Ba3Dy2P4S16 (space group Pbcn) by SCAN → E_f -1.39 eV per atom
cubic Mg2Ge, on the r2SCAN structure by r2SCAN with independent particles and HSE06's gap, where absorption reaches 1 per μm (remark: by direct transitions alone, 1.33 eV above the indirect gap) → computed optical (excitonic) gap 1.84 eV [lab value: band gap = 0.53 eV (300 K, indirect)]
KInSe2 (space group C2/c) by r2SCANh → cell volume per atom 32.0 Å3/atom [lab value: volume = 31.17 Å³/atom (diffraction)]
Ba3Gd2P4S16 (space group Pbcn) by HSE06+D3 (remark: in its own antiferromagnetic order) → net spin moment 0.00 μ_B/atom